First-principles data

With HSE06@PBE, we obtain for rock-salt sodium fluoride (+1% (001) biaxial strain) a computed band gap of 8.34 eV. In experiments on unstrained NaF (Fm-3m), the band gap is 11.5 eV.
Calculations on alpha-boron (P = 10 GPa) with HSE06@PBE yield a computed band gap of 1.64 eV. As measured, B (phase not stated) at ambient pressure has a band gap of 1.56 eV.